Computed values

Within GLLB-SC, HgZn₃S₄ (space group P3m1) is found to have a calculated bandgap of 2.0 eV.
The (100) surface of HfNi2Si2 (space group I4/mmm) (3.7 Å film) was studied in DFT-r2SCAN, where its WF equals 4.5 eV.
Within DFT (LDA), a film, in (0001) orientation, of In (around 14 Å in thickness) is found to have a WF of 4.1 eV.
Within DFT-PBEsol, the (112̄0) facet of CoCuSi₄ (space group R3̄m) (slab thickness = 5.8 Å) is found to have a mean density of states in a window of roughly ±0.2 eV centred on EF of 0.535 states/eV per atom.
Within DFT-PBEsol, TiVSi4 (space group Amm2) is found to have a mean density of states in a window of roughly ±0.2 eV centred on EF of 0.506 states/eV per atom.
Within DFT-r2SCAN, the (0001) facet of SnO₂ (space group P3₁21) (slab thickness = 10.4 Å) is found to have an EA of 5.5 eV. Experiment gives SnO2 (P42/mnm) an electron affinity of 4.8 eV.
Within DFT-PBEsol, a nickel-for-platinum substitution (site 4 of 4) in Zr₃TiPt₄Si₄ (space group Pm) (1/8 substitution) is found to have an energy of substitution of 0.7 eV.
The (001) facet of GeO₂ (space group Pa3̄) (slab thickness = 7.1 Å) was studied in HSE06@PBE, where its calculated bandgap equals 3.1 eV. In experiments on bulk GeO2 (rutile, P42/mnm), the band gap is 4.6 eV (single crystal, spectroscopic ellipsometry).
The (112̄0) facet of Ru₂NiCu (space group R3̄m) (slab thickness = 7.8 Å) was studied in DFT-PBE, where its mean density of states in a window of roughly ±0.2 eV centred on EF equals 1.507 states/eV per atom.
Within PET-OMAD-S (machine-learned potential), a sheet of Mo3SeS5 (remark: doubtful: the cell and its end members may not have kept one structure) is found to have an E_mix (reference: MoSe₂ and MoS₂ sheets of the same type) of -1.445 meV/atom.
Within rev-vdW-DF2, a freestanding sheet of ReAg₂Cl₆ (space group R3̄) (2-layer-thick film) is found to have a calculated bandgap of 0.7 eV.
Within SevenNet-0 (machine-learned potential), the (110) surface of IrNiCuAl3 (space group P4mm) (4.2 Å film) is found to have a γ_surf of 1.4 J m⁻².
A neutral nitrogen vacancy (next to 3 Al and 1 Ga) in GaAlN₂ (space group P3m1) (36-atom supercell) was studied in DFT-PBEsol, where its total spin magnetic moment of the cell equals 0.998 μB and its largest single-site spin moment (m_max) equals 0.163 μB.
The (112̄0) facet of CoNi (space group P6̄m2) (slab thickness = 8.6 Å) was studied in DFT (LDA), where its WF equals 4.9 eV.
A freestanding sheet of 1T-HfS₂ (1 ML) was studied in PBE+D3(BJ), where its average electron effective mass equals 0.41 m_e.
The (010) facet of CdV₂O₆ (space group C2/m) (slab thickness = 5.4 Å) was studied in PBE+D2, where its EA equals 4.9 eV.
Within DFT (LDA), a freestanding sheet of LiOH (space group P4/nmm) (1 ML) is found to have an EA of 1.3 eV.
A neutral carbon vacancy (site 3 of 5) in HfTa₃WC₅ (space group Cm) (30-atom simulation cell, with respect to the elemental phases) was studied in DFT-PBE, where its E_f equals 0.4 eV.
Within DFT-PBE, P substituting for Ge in diamond-cubic Ge (space group Fd-3m) (1 in 54) is found to have a lattice constant a of 5.772 Å, an average distance from the impurity site to the 4 nearest atoms of 2.474 Å and a relative change in mean atomic volume of 0.196 %.
Within DFT-PBEsol, CsSrBrCl₂ (space group P4mm) is found to have a ΔHf of -2.3 eV/atom.
The (10-10) surface of ZrTi2N3 (space group P-3m1) (5.3 Å film) was studied in DFT-PBEsol, where its WF equals 4.1 eV.
Within DFT-PBE, a neutral fluorine interstitial defect in Y₃LuO₆ (space group R3) (30-atom simulation cell, with respect to the elemental phases) is found to have an E_f of -0.7 eV.
Within DFT-PBE, the (11-20) surface of In3P2As (space group P3m1) (4.2 Å film) (remark: doubtful: it includes the strain energy of another functional's geometry) is found to have a γ_surf of 0.5 J m⁻².
Al₃GaSb₄ (space group P4̄3m) was studied in DFT-PBEsol, where its shear modulus (VRH average) equals 29.35 GPa, its E_VRH equals 74.44 GPa, its second-order elastic constant C11 equals 80.77 GPa, its second-order elastic constant C12 equals 39.89 GPa and its second-order elastic constant C44 equals 37.40 GPa.